First-principles data

Calculations on Ga3NPSb (P3m1, no. 156) (at a pressure of 4 GPa) with r2SCAN yield a DOS near EF (about ±0.2 eV) of 0.149 states/eV per atom. With r2SCAN, we obtain for CuRh2Pt (I4/mmm, no. 139) (remark: doubtful: the average over energy may be far from the value at the Fermi level itself, and can even change the other way) a DOS near EF (about ±0.2 eV) of 0.991 states/eV per atom. Calculations on L12 trinickel aluminide (+1% uniaxial deformation along [001]) with HSE06 yield a DOS near EF (about ±0.2 eV) of 0.218 states/eV per atom, a spin polarization around the Fermi energy of 19.39 %, a highest spin moment of any atom of 0.526 μB, an energy difference ΔE with respect to the unstrained lattice of 0.405 meV atom⁻¹ and a uniaxial stress σ (positive in tension) of 1.264 GPa. When unstrained Ni3Al (cubic Cu3Au type (L1_2), Pm-3m) is measured, the ordered moment is 0.075 μB (for Ni, magnetisation). With MS2, we obtain for LiRuGa2 (Fm-3m, no. 225) a DOS near EF (about ±0.2 eV) of 0.422 states/eV per atom and a mean Fermi speed of 7.057 10⁵ m/s. Calculations on Hf6O (P-31m, no. 162) with r2SCAN yield a DOS near EF (about ±0.2 eV) of 0.475 states/eV per atom. With r2SCAN, we obtain for Ti2TaB6 (P6/mmm, no. 191) a DOS near EF (about ±0.2 eV) of 0.210 states/eV per atom. Calculations on Y3SbTe2 (P-3m1, no. 164) (same cell size and shape as In3SbTe2) with rMS-RPBEl yield a DOS near EF (about ±0.2 eV) of 0.479 states/eV per atom. With PBEsol, we obtain for TiTaAl2 (Cmmm, no. 65) a DOS near EF (about ±0.2 eV) of 0.648 states/eV per atom, a mean Fermi speed of 4.123 10⁵ m/s, an arithmetic mean of the Voigt and Reuss shear moduli of 71.16 GPa, a Young's modulus (Voigt–Reuss–Hill average) of 183.4 GPa, a Poisson's ratio (Voigt–Reuss–Hill average) of 0.288 and a vL (polycrystal) of 5.719 km/s. With BLYP, we obtain for Ta2Zr2Ru (I4/mmm, no. 139) (same cell size and shape as Ta2Nb2Ru) a DOS near EF (about ±0.2 eV) of 1.075 states/eV per atom. Calculations on TaSi4C5 (P3m1, no. 156) with HSE06 yield a DOS near EF (about ±0.2 eV) of 0.226 states/eV per atom. Calculations on Ti3Ta (Cmcm, no. 63) (same cell size and shape as Ti3V) with r2SCAN yield a DOS near EF (about ±0.2 eV) of 1.056 states/eV per atom. Calculations on SrCu2Sn2 (C2/m, no. 12) (+1% uniaxial deformation along [001]) with PBEsol yield a DOS near EF (about ±0.2 eV) of 0.388 states/eV per atom, an energy difference ΔE with respect to the unstrained lattice of 0.574 meV atom⁻¹ and a uniaxial stress σ (positive in tension) of 0.973 GPa. Calculations on TaNb2SiC4 (P3m1, no. 156) with PBEsol yield a DOS near EF (about ±0.2 eV) of 0.482 states/eV per atom, an arithmetic mean of the Voigt and Reuss shear moduli of 70.18 GPa, a Young's modulus (Voigt–Reuss–Hill average) of 189.3 GPa, a single-crystal elastic constant C11 of 321.5 GPa, a single-crystal elastic constant C12 of 134.4 GPa and a single-crystal elastic constant C13 of 149.8 GPa. With vdW-DF3-opt1, we obtain for CrB-type YGe (Cmcm, no. 63) a DOS near EF (about ±0.2 eV) of 0.504 states/eV per atom and a mean Fermi speed of 4.523 10⁵ m/s. Calculations on Mo2NiRh (Cmmm, no. 65) with SCAN yield a DOS near EF (about ±0.2 eV) of 0.806 states/eV per atom and a mean Fermi speed of 3.683 10⁵ m/s. Calculations on ScZr4Mg (Cmmm) with HSE06 yield a DOS near EF (about ±0.2 eV) of 0.738 states/eV per atom. With optB88-vdW, we obtain for YZrBi (P4/nmm, no. 129) a DOS near EF (about ±0.2 eV) of 0.896 states/eV per atom. With r2SCAN+rVV10, we obtain for D019 Ti3Sn a DOS near EF (about ±0.2 eV) of 1.015 states/eV per atom. With rev-vdW-DF2, we obtain for Zr2RuN3 (P-3m1, no. 164) a DOS near EF (about ±0.2 eV) of 0.357 states/eV per atom. With rSCAN, we obtain for PdCuAl2 (Fm-3m) a DOS near EF (about ±0.2 eV) of 0.195 states/eV per atom and a mean Fermi speed of 12.52 10⁵ m/s. With r2SCAN, we obtain for Al2P (P-3m1, no. 164) a DOS near EF (about ±0.2 eV) of 0.363 states/eV per atom. Calculations on Cu4MnSe4 (I-42m, no. 121) (at a pressure of 8 GPa) with LDA yield a DOS near EF (about ±0.2 eV) of 0.331 states/eV per atom, a spin polarization around the Fermi energy of 94.35 % and a highest spin moment of any atom of 3.016 μB. With HSE06, we obtain for NiB (Cmcm) a DOS near EF (about ±0.2 eV) of 0.190 states/eV per atom and a mean Fermi speed of 6.696 10⁵ m/s. With MVS, we obtain for Cr5Pt (Cmmm, no. 65) (remark: doubtful) a DOS near EF (about ±0.2 eV) of 0.457 states/eV per atom, a spin polarization around the Fermi energy of 58.92 % and a highest spin moment of any atom of 3.282 μB. With r2SCAN+rVV10, we obtain for C15 HfV2 (Fd-3m) a DOS near EF (about ±0.2 eV) of 2.360 states/eV per atom. Calculations on NaIn3 (I4/mmm, no. 139) with WC yield a DOS near EF (about ±0.2 eV) of 0.427 states/eV per atom and a mean Fermi speed of 10.12 10⁵ m/s. Calculations on BaCa (P63/mmc) with HISS+SOC yield a DOS near EF (about ±0.2 eV) of 1.050 states/eV per atom and a mean Fermi speed of 2.744 10⁵ m/s. With MS2, we obtain for Ti2WIn (P4/mmm, no. 123) (+1% uniaxial deformation along [110]) a DOS near EF (about ±0.2 eV) of 0.605 states/eV per atom and a mean Fermi speed of 3.558 10⁵ m/s. With HISS, we obtain for Pd4SnBi (F-43m) a DOS near EF (about ±0.2 eV) of 0.839 states/eV per atom, a single-crystal elastic constant C11 of 91.92 GPa, a single-crystal elastic constant C12 of 145.2 GPa and a single-crystal elastic constant C44 of -54.04 GPa. With PBEsol+SOC, we obtain for WReS3Te (P3m1) a DOS near EF (about ±0.2 eV) of 0.382 states/eV per atom. With AM05, we obtain for RbCd4P2Bi (R-3m) a DOS near EF (about ±0.2 eV) of 0.133 states/eV per atom. Calculations on YPb2 (Cmcm) (-1.5% biaxial strain in the (100) plane) with LDA yield a DOS near EF (about ±0.2 eV) of 0.523 states/eV per atom.